Ru3(CO)6Cl6·8H2O (P-1): theory against experiment

Volume. Calculations give 12.34 Å³/atom with r2SCAN+rVV10. Measurements give 13.11 Å³/atom (diffraction).